Computed values

PBEsol run on AuBa₂O₂Cl (space group R3̄m), -1% biaxial strain in the (11-20) plane (remark: without LO-TO splitting) finished: top zone-centre optical mode = 593 cm⁻¹
r²SCAN run on Rh₃Pd (space group P4/mmm) finished: volume per atom = 14.0 A^3/atom
r2SCAN+D3(BJ)-ATM run on YKS₂ (space group R3̄m), -1% biaxial strain in the (11-20) plane finished: volume per atom = 25.1 A^3/atom [experimental value: unstrained YKS2 (R-3m): volume 25.54 Å³/atom (293 K, diffraction)]
HSE06 run on ZrHfAs₂S₂ (space group Imm2) finished: volume per atom = 18.9 A^3/atom